DFT results

r2SCAN predicts that ScTe (space group No. 194) has a cell volume per atom of 25.4 Å³ per atom. Measurements on ScTe (P63/mmc) find a volume of 24.71 Å³/atom (293 K, diffraction). HSE06 predicts that NaAgCd2In2S6 (space group Pm) (1 + 1 superlattice) has a cell volume per atom of 25.7 Å³ per atom. PET-MAD-S 1.6 (machine-learned potential) predicts that Ba2PtCuSb2 (space group P-6m2) has a cell volume per atom of 29.6 Å³ per atom. r2SCAN gives Cr₂FeGa (space group No. 71) a cell volume per atom of 11.4 Å³ per atom. r2SCAN+rVV10 predicts that ZrNiGe (space group No. 62) has a cell volume per atom of 15.4 Å³ per atom. HSE06 predicts that Pd3Cu2Sb (space group Cmmm) has a cell volume per atom of 14.9 Å³ per atom. r2SCAN gives ZrTiNi2Pd2 (space group Cmm2) (2 + 2 superlattice) a cell volume per atom of 14.9 Å³ per atom. PET-OMat-S (machine-learned potential) gives Ta₄ReWCr₂ (space group No. 25) a cell volume per atom of 15.9 Å³ per atom. r2SCAN predicts that PdAg₂Au₂ (space group No. 59) (2 + 2 superlattice) has a cell volume per atom of 16.8 Å³ per atom. MACE-MPA-0 (machine-learned potential) gives ScCoC₂ (space group No. 38) a cell volume per atom of 10.5 Å³ per atom. r2SCAN gives Y₂SeSF₂ (space group No. 10) (1 + 1 superlattice) a cell volume per atom of 20.3 Å³ per atom. MACE-MPA-0 (machine-learned potential) gives Ti₂Cu₅Ni₅ (space group No. 51) (2 + 2 superlattice) a cell volume per atom of 12.1 Å³ per atom.